DFT results

We ran rev-vdW-DF2 on a 2D sheet of SnPbO₂ (space group No. 99) (N = 4 layers) (remark: doubtful) and found that its work function φ is 2.25 eV.
We ran hybrid DFT (HSE06) on the (110) surface of calcium boride (space group No. 221) (t_film = 8.8 Å) and found that its work function φ is 5.07 eV. Measurements on CaB6 (Pm-3m) find a work function of 2.9 eV (thermionic emission).
We ran DFT (r2SCAN) on the (001) surface of SrAg2Hg (space group Cmcm) (15.1 Å film) and found that its work function φ is 3.64 eV.
When the (10-11) surface of Au₂La (space group No. 191) (t_film = 8.1 Å) is calculated with DFT (PBEsol), the work function φ is 3.38 eV.
When the (100) surface of La₂Sb (space group No. 139) (t_film = 4.7 Å) is calculated with DFT (r2SCAN), the work function φ is 2.75 eV.
When the (110) surface of TiNbRu2 (space group P4/mmm) (8.6 Å film) is calculated with AM05, the work function φ is 4.12 eV.
When the (100) surface of C54 titanium disilicide (t_film = 4.8 Å) is calculated with DFT (PBE), the work function φ is 3.88 eV. When TiSi2 (Fddd) is measured, the work function is 4.1 eV.
We ran DFT (PBE) on the (10-10) surface of Mn₃CdTe₄ (space group No. 164) (t_film = 11.0 Å) (remark: not the ground state) and found that its work function φ is 4.71 eV.
When the (10-10) surface of Al₃Ba₃SiGe₂ (space group No. 155) (t_film = 8.7 Å) is calculated with r2SCAN+D3(BJ), the work function φ is 3.34 eV.
When a slab model of the (010) surface of TiNi (around 10 angstroms thick, outermost nickel swapped out for palladium) is calculated with DFT (PBEsol), the work function φ is 4.58 eV.
When the (010) surface of AlBa₂Sb (space group No. 38) (t_film = 7.9 Å) is calculated with PBE+D3(BJ), the work function φ is 2.95 eV.
When a (100) film of CoFe (about 8 Å thick) is calculated with DFT (r2SCAN), the work function φ is 3.77 eV.
When the (11-20) surface of AlCu (space group No. 166) (t_film = 6.9 Å) is calculated with DFT (r2SCAN), the work function φ is 4.48 eV.
When the (11-20) surface of MoVN₂ (space group No. 194) (t_film = 4.2 Å) is calculated with DFT (r2SCAN), the work function φ is 3.96 eV.
When the (10-10) surface of δ-Al₃Ni₂ (space group No. 164) (t_film = 3.5 Å) is calculated with DFT (PBEsol), the work function φ is 4.35 eV.
When the (001) surface of molybdenum (t_film = 11.0 Å) is calculated with DFT (PBE), the work function φ is 3.91 eV. In the lab, the (001) surface of Mo (Im-3m) shows a work function of 4.53 eV (bcc, single crystal, (001) face).
We ran DFT (r2SCAN) on the (100) surface of MgAg3 (space group I4/mmm) (8.1 Å film) and found that its work function φ is 4.02 eV.
When a 2D sheet of Td-tungsten telluride (1-layer-thick film) is calculated with DFT (LDA), the work function φ is 4.68 eV. In the lab, WTe2 (Pmn21) shows a work function of 4.9 eV ((001) face, laser ARPES).
When the (110) surface of wolfram (t_film = 4.5 Å) is calculated with DFT (PBE), the work function φ is 4.55 eV. Experiment gives it a work function of 5.22 eV (bcc, (110) face).
We ran DFT (PBEsol) on a 2D sheet of HfSeTe and found that its work function φ is 4.82 eV.
We ran DFT (LDA) on a slab model of the (11-20) surface of PtLi (around 8 angstroms thick, outermost lithium swapped out for indium) and found that its work function φ is 4.32 eV.
When the (110) surface of SnLiMg (space group No. 216) (t_film = 4.5 Å) is calculated with DFT (LDA), the work function φ is 3.11 eV.
When a 2D sheet of In₂AsBi (space group No. 99) (N = 2 layers) is calculated with rev-vdW-DF2 (remark: doubtful), the work function φ is 4.32 eV.
When the (100) surface of CoRu₃ (space group No. 44) (t_film = 8.0 Å) is calculated with DFT (PBEsol), the work function φ is 4.58 eV.